chalcopyrite GaCuSe$_2$, at 1 GPa by r2SCAN → a 5.582 Å, cell length c 11.05 Å, crystal density 5.618 g/cm^3, average nearest-neighbor distance ⟨d$_{NN}$⟩ 2.402 Å, minimum first-shell distance around Ga 2.422 Å, distance from Ga to its farthest first-shell neighbor 2.422 Å [lab value: GaCuSe2 (chalcopyrite, I-42d) at ambient pressure: a = 5.613, c = 11.022 Å (powder XRD), density = 5.56 g/cm³]
AlGaSrS$_4$ [P4/nbm, tetragonal] by PET-MAD-S 1.6 (machine-learned potential) → bulk modulus K 39 GPa
RhIr$_5$Si$_4$ [C2/m, monoclinic], +3.6% biaxial strain in the (001) plane, other dimensions held by optB88-vdW → mean density of states in a window of roughly ±0.2 eV centred on E$_F$ 0.249 states/eV per atom
NiCuIr$_2$ [I$\bar{4}$m2, tetragonal] by PBEsol → frequency of the lowest Γ-point optical mode (negative values denote imaginary frequencies) 144.6 1/cm
ordered PtTe$_{0.5}$S$_{0.5}$Se [C2/m, monoclinic] by r2SCAN → calculated bandgap energy 0.00 eV
NiPrSi$_2$ [Amm2, orthorhombic] by MACE-MPA-0 (machine-learned potential) → formation energy from the elements -0.46 eV/atom
wurtzite BP [P63mc], +3% uniaxial strain along [11-20] by GFN1-xTB (tight binding) → strain energy 10.83 meV atom⁻¹, σ (uniaxial, tension positive) 9.458 GPa
Ga5PBi3Sb [R3m] by PBEsol → cell volume per atom 28.6 Å³/atom
Sn4Se3S3 [P2/m] by MACE-MPA-0 (machine-learned potential) (remark: doubtful: it includes the strain energy of another functional's geometry) → ΔE$_{mix}$ vs. R$\bar{3}$m Sn$_2$Se$_3$ and R$\bar{3}$m Sn$_2$S$_3$ 0.081 meV atom⁻¹
Zr3N2 [R-3m] by LDA (remark: doubtful: the average over energy may be far from the value at the Fermi level itself, and can even change the other way) → mean density of states in a window of roughly ±0.2 eV centred on E$_F$ 0.535 states/eV per atom
ordered Cd$_{0.5}$Zn$_{0.5}$S$_{0.5}$Se$_{0.5}$ [P3m1, trigonal] by LDA → cell volume per atom 22.6 Å³/atom
CdCu$_2$SiSSe$_3$ [Cm, monoclinic], -1.6% uniaxial strain along [100] by r2SCAN → cell volume per atom 21.4 Å³/atom
PtSnZr$_2$S$_8$ [P3m1, trigonal], on the lattice of Zr2SnPtSe8 by rVV10 (remark: without LO-TO splitting) → highest optical phonon frequency at Γ 307 1/cm
ordered Ba$_{0.5}$Sr$_{1.5}$SnS$_4$ [C2, monoclinic] by PBEsol → static k value 11.2
BeNa$_2$S$_2$ [Ibam, orthorhombic] by PBEsol → bulk modulus K 40 GPa
montroydite (HgO), +2.25% shear strain between [100] and [001] by r²SCAN+rVV10 → calculated bandgap energy 1.61 eV [lab value: unstrained HgO (Pnma): band gap = 2.2 eV (at an unstated temperature)]
RhCo3Zn4 [P4/mmm] by PBEsol (remark: without LO-TO splitting) → highest optical phonon frequency at Γ 283 1/cm
MgTaRu2 [Fm-3m] by PBEsol (remark: without LO-TO splitting) → highest optical phonon frequency at Γ 336 1/cm
IrV [P4/mmm, tetragonal], on the lattice of VNi by LDA → frequency of the lowest Γ-point optical mode (negative values denote imaginary frequencies) 254.8 1/cm
AuK$_3$Se$_2$ [R$\bar{3}$c, rhombohedral] by DSH → calculated bandgap energy 4.22 eV
InB$_3$Sb$_2$As$_2$ [Amm2, orthorhombic] by TM → mean density of states in a window of roughly ±0.2 eV centred on E$_F$ 0.168 states/eV per atom
VMoS$_2$Se$_2$ [P3m1, trigonal], at 3 GPa by PBEsol+SOC → mean density of states in a window of roughly ±0.2 eV centred on E$_F$ 0.351 states/eV per atom, maximum spin magnetic moment on a single atom 0.649 Bohr magnetons, magnitude of the largest atomic orbital magnetic moment 0.002 Bohr magnetons
cubic CdF$_2$ by PBEsol (remark: without LO-TO splitting) → highest optical phonon frequency at Γ 301 1/cm [lab value: highest zone-centre phonon = 315 cm⁻¹ (300 K, Raman scattering)]
FeCo2Ga [Fm-3m], +1.6% biaxial strain in the (001) plane by optB86b-vdW → mean density of states in a window of roughly ±0.2 eV centred on E$_F$ 0.300 states/eV per atom, Fermi-surface average of v$_F$ 5.650 10⁵ m/s, DOS spin polarization near E$_F$ 46.86 %, maximum spin magnetic moment on a single atom 2.736 Bohr magnetons, strain energy 4.023 meV atom⁻¹, avg. in-plane stress (+ = tension) 3.563 GPa
AsP$_3$ [R3, rhombohedral] by PBEsol → cell volume per atom 19.2 Å³/atom
Sn$_4$N [Cmmm, orthorhombic] by PBEsol (remark: without LO-TO splitting) → highest optical phonon frequency at Γ 230 1/cm
BaTeSe$_2$ [P4mm, tetragonal] by HSE03 (remark: doubtful: the k-mesh, or the interpolation on it, may be too coarse) → mean density of states in a window of roughly ±0.2 eV centred on E$_F$ 0.180 states/eV per atom
InPt$_2$Zn [Pmm2, orthorhombic], +0.5% biaxial strain in the (010) plane by r2SCAN → distance from In to its farthest first-shell neighbor 3.067 Å, relative change in the (010) interplanar spacing -0.531 %
AlPd$_2$Sr [P6$_3$/mmc, hexagonal] by r2SCAN → crystal density 6.182 g/cm^3, average nearest-neighbor distance ⟨d$_{NN}$⟩ 2.740 Å, a 4.341 Å, cell length c 10.78 Å, mean bond length between the Sr site and its 14 nearest neighbours 3.453 Å
ordered RaSr$_{0.5}$Ca$_{0.5}$Br$_4$ [C2/m, monoclinic] by r2SCAN → mean nearest-neighbour (NN) distance of strontium for a coordination number of 8 3.242 Å, mean nearest-neighbour (NN) distance of calcium for a coordination number of 8 3.172 Å
WSSe [P$\bar{3}$m1, trigonal], -2.4% biaxial strain in the (0001) plane by LDA → strain energy 19.55 meV atom⁻¹, avg. in-plane stress (+ = tension) -7.265 GPa
Ga$_2$Se$_2$Te [R$\bar{3}$m, rhombohedral], +1% biaxial strain in the (0001) plane by HSE06 → calculated bandgap energy 0.00 eV